{"formula": "GdSb", "sg": "Fm-3m", "xc": "r²SCAN", "volume [Å³/atom]": 30.8, "measured": "volume = 30.04 Å³/atom (diffraction)"}
{"formula": "K2BaMgBi2", "sg": "Pmc2_1", "xc": "r2SCAN+rVV10", "volume [Å³/atom]": 37.1}
{"formula": "Chevrel phase CdMo6Se8", "xc": "r²SCAN", "volume [Å³/atom]": 21.0}
{"formula": "BOBr", "sg": "I4/m", "xc": "r²SCAN", "magnetic moment [μB/atom]": 0.00}